PBE0@PBE run on 1T-HfSe2 [P-3m1] finished: calculated lowest direct band-gap energy E_dir = 2.952 eV; vs lab value: smallest direct gap = 2.02 eV (1T, reflectivity)
DFT (LDA) run on silica (SiO₂), (0001) slab, ~7 Å thick, outermost O replaced by Se finished: calculated lowest direct band-gap energy E_dir = 2.176 eV
DFT-PBE run on scandium(III) telluride (Sc₂Te₃) [R3̄m], two-dimensional crystal, number of layers: 2 finished: calculated lowest direct band-gap energy E_dir = 0.978 eV
DFT-PBE run on Sc₃InAlN₅(110) surface [I4mm], thickness t = 4.5 Å finished: calculated lowest direct band-gap energy E_dir = 0.734 eV
PBE+D3(BJ) run on magnesium germanium nitride (MgGeN₂) [P3m1], (112̄0) surface, thickness t = 4.9 Å finished: calculated lowest direct band-gap energy E_dir = 0.795 eV; vs lab value: MgGeN2 (Pna21): band gap = 4.28 eV (film, optical transmittance)
DFT-PBE run on lithium zirconium nitride (Li₂ZrN₂) [P3̄m1], (101̄1) surface, thickness t = 10.0 Å finished: calculated lowest direct band-gap energy E_dir = 1.494 eV
HSE06@PBE run on Ge4SSeTe2 [Pm] finished: calculated lowest direct band-gap energy E_dir = 1.056 eV
PBE0@PBE run on wurtzite GaN [P63mc], (10-10) surface, 11.0 Å film finished: calculated lowest direct band-gap energy E_dir = 3.534 eV; vs lab value: bulk GaN (P63mc): band gap = 3.34 eV
HSE06@PBE run on In₄TeSe₂S [Cm] finished: calculated lowest direct band-gap energy E_dir = 1.006 eV
HSE06@PBE run on wurtzite magnesium telluride(112̄0) surface, thickness t = 11.4 Å finished: calculated lowest direct band-gap energy E_dir = 3.440 eV; vs lab value: bulk MgTe (β, wurtzite, P63mc): band gap = 3.49 eV (direct)
DFT-HSE06 run on CsCl-type cesium iodide(110) surface [Pm3̄m], thickness t = 6.6 Å finished: calculated lowest direct band-gap energy E_dir = 4.319 eV; vs lab value: bulk CsI (CsCl type, Pm-3m): band gap = 6.1 eV (mostly low-temperature values)
DFT (LDA) run on Ge₂Bi₃SbTe₈ [Pm], two-dimensional crystal, 1 monolayer finished: calculated lowest direct band-gap energy E_dir = 0.986 eV
DFT-HSE06 run on Cd₂AsCl(112̄0) surface [R3m], thickness t = 8.8 Å finished: calculated lowest direct band-gap energy E_dir = 1.571 eV
HSE06+D3(BJ) run on WZ indium arsenide(101̄0) surface, thickness t = 3.7 Å finished: calculated lowest direct band-gap energy E_dir = 2.104 eV; vs lab value: InAs (wurtzite, P63mc): band gap = 0.48 eV (nanostructure, 10 K, polarized photocurrent spectroscopy)
DFT-HSE06 run on Sr₂Ca₂Bi₂O(100) surface [Imm2], thickness t = 4.8 Å finished: calculated lowest direct band-gap energy E_dir = 0.973 eV
DFT-PBEsol run on In₂SeS(100) surface [Pmn2₁], thickness t = 8.2 Å finished: calculated lowest direct band-gap energy E_dir = 1.288 eV
PBE+D3(BJ) run on In₂PAs [R3m] (remark: doubtful: the gap is so narrow that the bands may be crossed or inverted) finished: calculated lowest direct band-gap energy E_dir = 0.072 eV
HSE06+D4 run on defect stannite zinc thiogallate(101) surface, thickness t = 9.3 Å finished: calculated lowest direct band-gap energy E_dir = 3.215 eV
DFT-HSE06 run on CdZnTe₂(112̄0) surface [P3m1], thickness t = 6.7 Å finished: calculated lowest direct band-gap energy E_dir = 2.688 eV
HSEsol run on Hg₂SSe(112̄0) surface [P3m1], thickness t = 8.7 Å finished: calculated lowest direct band-gap energy E_dir = 1.565 eV
PBE+D3(BJ) run on Mo2SSe3 [P21/m], sheet, 1 layer finished: calculated lowest direct band-gap energy E_dir = 1.562 eV
PBE0@PBE run on PbCdSSe [R3m], (11-20) surface, 4.2 Å film finished: calculated lowest direct band-gap energy E_dir = 3.439 eV
DFT-r2SCAN run on CdGePAs [R3m], (11-20) surface, 8.1 Å film finished: calculated lowest direct band-gap energy E_dir = 0.499 eV
DFT-PBEsol run on KH₂N [P4₂/ncm] finished: calculated lowest direct band-gap energy E_dir = 2.488 eV